rhombohedral HfZr₃Cr₂Mn₆ (R3m, rhombohedral)
functional: PBEsol
formation energy: -0.21 eV per atom

Li2Ta3N5 (C2/m)
functional: SG4
remark: doubtful: it includes the strain energy of another functional's geometry
formation energy: -1.18 eV per atom

tetragonal Pt₂PdNi₆ (P4₂/mnm, tetragonal)
functional: PBEsol
formation energy: -0.04 eV per atom

rhombohedral Rh₄As₄TeSe₃ (R3, rhombohedral)
functional: PET-OMAD-S (machine-learned potential)
formation energy: -0.56 eV per atom

trigonal HfZrMoS₆ (P312, trigonal)
functional: PBEsol
remark: doubtful: it includes the strain energy of another functional's geometry
formation energy: -1.21 eV per atom

tetragonal aluminum antimonide (P4₂/mnm, tetragonal)
functional: LDA
remark: doubtful: it includes the strain energy of another functional's geometry
formation energy: -0.06 eV per atom
measured: AlSb (F-43m): formation enthalpy = -50.2 kJ/mol

orthorhombic TaNbV₂Ni₁₂ (Fmm2, orthorhombic)
functional: r2SCAN
formation energy: -0.25 eV per atom

Cd6S2Se3Te (P31m)
functional: HSE06
formation energy: -0.74 eV per atom

AlGaSn2Te2 (P2/m)
functional: HSE06+D3(BJ)
formation energy: -0.20 eV per atom

monoclinic Y₅Ga₄ (C2/m, monoclinic)
functional: MACE-MPA-0 (machine-learned potential)
formation energy: -0.60 eV per atom

triclinic In₆TeSe₃S₄ (P1, triclinic)
functional: PBEsol
formation energy: -0.48 eV per atom

hexagonal Cu₇Au (P6̄m2, hexagonal)
functional: r2SCAN
formation energy: 0.01 eV per atom

rhombohedral cesium tribromide (R3̄m, rhombohedral)
functional: WC
remark: doubtful: it includes the strain energy of another functional's geometry
formation energy: -1.11 eV per atom
measured: CsBr3 (Pnma): formation enthalpy = -432.6 kJ/mol, or -1.121 eV/atom (298.15 K, National Bureau of Standards evaluation of measurements)

monoclinic BiSb₇S₁₂ (Pm, monoclinic)
functional: PET-OMAD-S+D3(BJ) (machine-learned potential)
formation energy: -0.44 eV per atom

Heusler GdPd₂In
functional: r2SCAN
remark: doubtful: it includes the strain energy of another functional's geometry
formation energy: -0.80 eV per atom

Cs4Ba2Cl4IBr3 (Amm2)
functional: HSE06
formation energy: -2.22 eV per atom

SnSb3Te6 (Cm), sheet, 1 layer
functional: HSE06+D3(BJ)
remark: doubtful: it includes the strain energy of another functional's geometry
formation energy: -0.01 eV per atom

hexagonal Ta₄ZnGaC₂ (P6̄m2, hexagonal)
functional: r2SCAN
formation energy: -0.53 eV per atom

tetragonal MnFe₇Pt₃Ni₃ (P4mm, tetragonal)
functional: optPBE-vdW
formation energy: -0.05 eV per atom

monoclinic AgCu₄ (C2/m, monoclinic)
functional: MS1
remark: doubtful: it includes the strain energy of another functional's geometry
formation energy: 0.07 eV per atom

monoclinic K₂HSBr (P2₁/m, monoclinic)
functional: HSE06
formation energy: -1.28 eV per atom

scheelite-type BaWO4 (I41/a)
functional: rSCAN
remark: doubtful: it includes the strain energy of another functional's geometry
formation energy: -2.88 eV per atom
measured: formation enthalpy = -407.7 kcal/mol (298 K)

rhombohedral Al₅As₂Sb₃ (R3m, rhombohedral)
functional: HSE06
formation energy: -0.38 eV per atom

orthorhombic AgHgSCl (Pmma, orthorhombic)
functional: BEEF-vdW
formation energy: -0.38 eV per atom

trigonal CoPdCuSn (P3m1, trigonal)
functional: MACE-MPA-0 (machine-learned potential)
formation energy: 0.19 eV per atom

monoclinic InAlSe₂ (C2/m, monoclinic)
functional: r2SCAN
formation energy: -0.78 eV per atom

trigonal In₂Ga₂P₃As (P3m1, trigonal)
functional: r2SCAN
formation energy: -0.38 eV per atom

monoclinic TaMo₃ (C2/m, monoclinic)
functional: PBEsol
remark: doubtful: it relaxed to a cell whose proportions differ from the given one's by over 8%
formation energy: -0.12 eV per atom

monoclinic YAu₃Ga₂ (C2/m, monoclinic)
functional: LDA
remark: doubtful: it includes the strain energy of another functional's geometry
formation energy: -0.60 eV per atom

Y2Co3Ge (P63/mmc)
functional: r2SCAN
formation energy: -0.23 eV per atom

monoclinic VSnSSe₃ (Pm, monoclinic)
functional: r2SCAN
remark: doubtful: it includes the strain energy of another functional's geometry
formation energy: -0.59 eV per atom

rhombohedral MgCu₂Se₂ (R3̄m, rhombohedral)
functional: vdW-DF-cx
remark: doubtful: it includes the strain energy of another functional's geometry
formation energy: -0.51 eV per atom